Ca2CuO3 (space group Immm, #71), (100) plane strained biaxially by -2% by r²SCAN (remark: without LO-TO splitting) → top zone-centre optical mode 735 cm-1 [lab value: unstrained Ca2CuO3 (Immm): highest zone-centre phonon 670 cm⁻¹ (powder, FTIR transmission)]